Calculated properties

We ran DFT-PBE on CsBa$_2$Cr$_2$F$_{11}$ (I4/mmm) and found that its formation energy is -3.21 eV per atom.
We ran r2SCAN+rVV10 on SbTeI (P6$_3$mc) and found that its average volume per atom is 36.4 Å^3/atom. When SbTeI (C2/m) is measured, the volume is 34.63 Å³/atom (diffraction).
When NH$_4$FeCl$_3$ (Cm) is calculated with DFT-r2SCAN, the formation energy is -0.81 eV per atom.
When LiNi$_2$Al (Fm-3m) is calculated with DFT-r2SCAN, the mass per unit volume is 5.64 g/cc, the energy relative to competing phases is 20 meV/atom, the cohesive energy per atom is 3.98 eV per atom and the total DOS at the Fermi energy is 0.34 per eV per atom.
When PtKrF$_6$ (P-1) is calculated with DFT-r2SCAN, the maximum local moment m$_{max}$ is 0.64 μB, the μ_0M_s is 0.00 T, the magnitude of the spin polarisation P at the Fermi energy is 0.0 % and the ferromagnetic stabilization energy relative to the lowest competing magnetic order is -1.1 meV per magnetic atom.
When Pa2Pt2In (P4/mbm) is calculated with DFT-r2SCAN, the average volume per atom is 22.2 Å^3/atom.
We ran r2SCAN+rVV10 on CsReBr$_2$Cl$_2$ (C2/c) and found that its average volume per atom is 30.5 Å^3/atom.
When RbGeCl3 (R3c) is calculated with DD-RSH-CAM with spin-orbit coupling, the calculated DD-RSH-CAM minimum direct gap minus fundamental gap is 0.02 eV.
We ran DFT-r2SCAN on Gd$_3$Co$_{11}$B$_4$ (P6/mmm) (remark: the magnetic order is undecided) and found that its total magnetic moment per atom is 0.60 μB/atom. Experiment gives it a saturation moment per atom of 0.633 μB.
When Rb$_2$LiMgCl$_5$ (P4/mmm) is calculated with r2SCAN+rVV10, the mass per unit volume is 2.67 g/cc, the energy relative to competing phases is 53 meV/atom and the cohesive energy per atom is 3.51 eV per atom.
When BaRhSi (Pnma) is calculated with optB86b-vdW, the average volume per atom is 25.6 Å^3/atom.
We ran DFT-HSE06 on TlPdSb$_2$O$_8$ (Immm) and found that its calculated min. direct gap is 2.00 eV and its mass per unit volume is 7.59 g/cc.